Within PBE0, Al5N2PAs2 (No. 160) (at 2 GPa) is found to have a computed smallest direct gap of 0.608 eV.
Within HISS+SOC, Y6WO12 (No. 148) ((11-20)-plane biaxial strain: -3%) is found to have a computed smallest direct gap of 5.091 eV.
Ba2BiTaO6 (C2/m) (-1% uniaxial strain along [001]) was studied in HSE06, where its computed smallest direct gap equals 3.595 eV. In experiments on Ba2BiTaO6 (R-3), the band gap is 3.2 eV (film, 40 nm, optical absorption).
Within LAK, Ga4BSb5 (Imm2) is found to have a computed smallest direct gap of 0.456 eV.